{"formula": "Ga2AlP2As", "sg": "Pmm2", "case": "neutral Ga vacancy (site 4 of 4), 24-atom cell, from the pure elements", "xc": "r2SCAN meta-GGA", "remark": "doubtful: the cell isn't fully relaxed", "defect formation enthalpy ΔH_f [eV]": 4.82}
{"formula": "mullite-type Bi2Al4O9", "case": "Ti_Al (6-fold site), 1 in every 8 substituted", "xc": "r2SCAN+D3(BJ)", "theoretical maximum gap around the Fermi energy [eV]": 3.180, "theoretical HOMO-LUMO gap [eV]": 0.000}
{"formula": "Sc3GeTe2", "sg": "Fddd", "xc": "DFT (PBEsol)", "average DOS within approximately ±0.4 eV of the Fermi level [states/eV per atom]": 0.411, "G_VRH [GPa]": 44.38, "VRH Young's modulus [GPa]": 110.7, "VRH Poisson's ratio": 0.247, "polycrystalline longitudinal elastic wave velocity v_l [km s⁻¹]": 4.880, "speed of sound (shear waves, polycrystal) [km s⁻¹]": 2.829}
{"formula": "beryllium cadmium selenide BeCdSe2", "sg": "No. 122", "case": "(110) slab, 8.0 Å thick film", "xc": "vdW-DF-cx", "theoretical minimum direct band gap [eV]": 2.177}
{"formula": "Zr6PdSn2 intermetallic", "sg": "No. 157", "case": "Sb_Sn, 1 in every 6 substituted", "xc": "r2SCAN meta-GGA", "substitution energy E_sub [eV]": -0.70}
{"formula": "iron zirconium oxide Fe2ZrO5", "sg": "No. 63", "case": "Zr_Fe^{0}, 48-atom supercell, elemental reference states", "xc": "DFT (PBEsol)", "defect formation enthalpy ΔH_f [eV]": -6.34}
{"formula": "Y3PSe2", "case": "(10-10) surface slab, around 14 Å thick, {211} surface in the parent cubic setting, substitutional In on the outermost Y sites", "xc": "r2SCAN meta-GGA", "average DOS within approximately ±0.2 eV of the Fermi level [states/eV per atom]": 0.208}
{"formula": "FeIn2S4", "sg": "I-42m", "case": "(101) surface, 14.8 Å film", "experimental value": "bulk FeIn2S4 (alloy, Fd-3m): band gap 1.46 eV (20 K, optical transmission)", "xc": "DFT (PBEsol)", "theoretical VBM–CBM gap [eV]": 0.00}